| compound | symmetry | case | theory | remark | result | observed |
|---|---|---|---|---|---|---|
| V-Zn compound VZn3 | P63/mmc | - | r2SCAN meta-GGA | - | density 7.284 g/cm³; mean distance to the nearest neighbour 2.693 Å; lattice constant a 5.456 Å; lattice constant c 4.369 Å; mean distance from the Zn site to its 12 nearest neighbours 2.711 Å | - |
| barium strontium sulfide (BaSr2S3) | C2/m | - | rev-vdW-DF2 | - | energy of formation -2.33 eV per atom | - |
| Pt-Co-Ni compound PtCo4Ni3 | Pmm2 | biaxial ε_∥ = +2%, (010) plane | PET-OMat-S (machine-learned potential) | - | energy relative to the unstrained cell 6.770 meV/atom; mean in-plane stress, positive in tension 4.453 GPa | - |
| Pt-Au-Ga compound Pt3Au2Ga2 | R-3m | - | HSE06 hybrid DFT | - | elastic Debye temperature 180.6 K | - |
| ordered TaSe0.75S1.25 | Cm | Cm atomic arrangement with 58% mixed pairs | r²SCAN+D3(BJ) | - | energy of formation -1.13 eV per atom | - |
| C12O12Ru4S4 | I-43m | under 3 GPa | optB88-vdW | doubtful | hole mass (harmonic mean over directions) 4.268 m_e | - |
| CuAgC4N6 | Amm2 | biaxial ε_∥ = +1%, (001) plane | r2SCAN meta-GGA | - | lattice constant a 32.19 Å; lattice constant b 3.525 Å; lattice constant c 5.901 Å; density 3.011 g/cm³; mean distance to the nearest neighbour 1.313 Å; shortest distance from Ag to its first shell of neighbours 2.034 Å | - |
| LiBrF6 | R-3m | - | HSE06 hybrid DFT | - | calculated band gap 4.80 eV | - |
| silver zinc aluminum telluride (AgZn2AlTe4) | I-42m | - | MACE-MPA-0 (machine-learned potential) | - | elastic constant C44 24.09 GPa; Poisson's ratio (Hill average) 0.318; longitudinal speed of sound in a polycrystal 3.489 km/s; transverse speed of sound in a polycrystal 1.801 km/s; elastic Debye temperature 191.7 K | - |
| Lu-Gd-Mn-Ga compound LuGd3Mn2Ga6 | C2/m | - | PBE+U | - | lattice constant a 15.53 Å; lattice constant b 8.963 Å; lattice constant c 6.950 Å; β of the conventional cell 90.30 ° | - |
| aluminum niobium vanadium oxide (Al2NbVO8) | Pmma | - | r2SCAN meta-GGA | - | volume 11.5 Å³ per atom | - |
| Ti-Al compound TiAl2 | Pmmn | biaxial ε_∥ = -1.5%, (001) plane | rSCAN | - | density of states within about 0.2 eV of the Fermi level 0.660 states/eV per atom | - |
| V-Pd-Au-Ni compound V2PdAuNi8 | P-4m2 | - | rVV10 | - | density of states within about 0.4 eV of the Fermi level 1.042 states/eV per atom | - |
| MgHg2Zn3Te6 | Pmm2 | at 1 GPa | GLLB-SC | - | hole mass (harmonic mean over directions) 0.209 m_e | - |
| Pb2ZnO2Cl2 | C2/m | - | r²SCAN+rVV10 | - | mean electron mass 0.45 electron masses | - |
| Cd3Hg3Se2Te4 | Cm | - | r2SCAN meta-GGA | - | volume 33.2 Å³ per atom | - |
| fcc rhodium | - | biaxial ε_∥ = -2%, (110) plane | GFN1-xTB (tight binding) | - | volume 14.0 Å³ per atom | unstrained Rh (Fm-3m): volume = 13.75 Å³/atom (diffraction) |
| Mn-Ru-Ga compound MnRu2Ga | R-3m | (10-10) biaxial strain, ε_∥ = +1.5%, ε_⊥ = 0 | PET-OMat-S (machine-learned potential) | - | energy relative to the unstrained cell 9.028 meV/atom; mean in-plane stress, positive in tension 6.941 GPa | - |
| MnCo5Tl6 | Cmmm | - | r2SCAN meta-GGA | doubtful: it relaxed to a cell whose proportions differ from the given one's by over 8% | energy of formation 0.61 eV per atom | - |
| Zr6Ge2N | P-31m | biaxial ε_∥ = -2%, (11-20) plane | HSE06 hybrid DFT | - | volume 20.1 Å³ per atom | - |
| Sr2PbO2S2 | C2/m | - | DFT (PBEsol) | - | volume 20.5 Å³ per atom | - |
| Ta-Ti-Co compound TaTiCo2 | P4/mmm | ε_[001] = -1.5%, uniaxial | PBEsol+DMFT | - | calculated band gap 0.00 eV | - |
| La-Au compound LaAu | Pm-3m | - | DFT (PBEsol) | - | volume 25.6 Å³ per atom | - |
| BaSrScHfO6 | F-43m | - | r²SCAN+rVV10 | - | energy of formation -3.40 eV per atom | - |